Cd4STe3 (Pm) / PBE (remark: without LO-TO splitting) / highest Γ-point phonon frequency: 233 cm^-1
orthorhombic GaAuSc2Ge2 (Pmm2, no. 25) / MACE-MPA-0 (machine-learned potential) (remark: without LO-TO splitting) / highest Γ-point phonon frequency: 227 cm^-1
B2 FeCo (Pm-3m, no. 221) / PBEsol (remark: without LO-TO splitting) / highest Γ-point phonon frequency: 249 cm^-1
trigonal MgCdO2 (P3m1, no. 156) / PBE (remark: without LO-TO splitting) / highest Γ-point phonon frequency: 533 cm^-1
Ge3Si (P-6m2) / PBE (remark: without LO-TO splitting) / highest Γ-point phonon frequency: 444 cm^-1
Ge3Si5 (Pmm2), +1% biaxial strain in the (001) plane / Tersoff (force field) (remark: without LO-TO splitting) / highest Γ-point phonon frequency: 510 cm^-1
hexagonal close-packed Li, shear strain of +5.4% between the [11-20] and [1-100] directions / r²SCAN (remark: without LO-TO splitting) / highest Γ-point phonon frequency: 324 cm^-1
CoCuAl2 (P4/mmm), at 2 GPa / PBE (remark: without LO-TO splitting) / highest Γ-point phonon frequency: 367 cm^-1
IrPtNi6Si8 (Pm) / PET-OMat-S (machine-learned potential) (remark: without LO-TO splitting) / highest Γ-point phonon frequency: 431 cm^-1
rhombohedral InTlZnO4 (R3m, no. 160) / PBE (remark: without LO-TO splitting) / highest Γ-point phonon frequency: 550 cm^-1
wurtzite BN, uniaxial strain ε = +1% along [0001] / PBEsol (remark: without LO-TO splitting) / highest Γ-point phonon frequency: 1109 cm^-1 [observed: unstrained BN (hexagonal, AA' stacking, P63/mmc): highest zone-centre phonon 1366 cm⁻¹ (Raman spectroscopy)]
alpha-V2O5 / PBE+D3(BJ) (remark: without LO-TO splitting) / highest Γ-point phonon frequency: 1036 cm^-1 [observed: highest zone-centre phonon 992 cm⁻¹ (Raman spectroscopy)]
rhombohedral Ga3In2P5 (R3m, no. 160) / GFN1-xTB (tight binding) (remark: without LO-TO splitting) / highest Γ-point phonon frequency: 378 cm^-1
P, 2D slab, +0.8% uniaxial strain along the shortest lattice vector / PBEsol (remark: without LO-TO splitting) / highest Γ-point phonon frequency: 460 cm^-1
AlB2-type ScB2 (P6/mmm), -1.5% uniaxial strain along [1-100], other dimensions held / PBE (remark: without LO-TO splitting) / highest Γ-point phonon frequency: 818 cm^-1
anatase TiO2 (I41/amd, no. 141) / PBEsol (remark: without LO-TO splitting) / highest Γ-point phonon frequency: 618 cm^-1 [observed: highest zone-centre phonon 639 cm⁻¹ (anatase, powder, Raman)]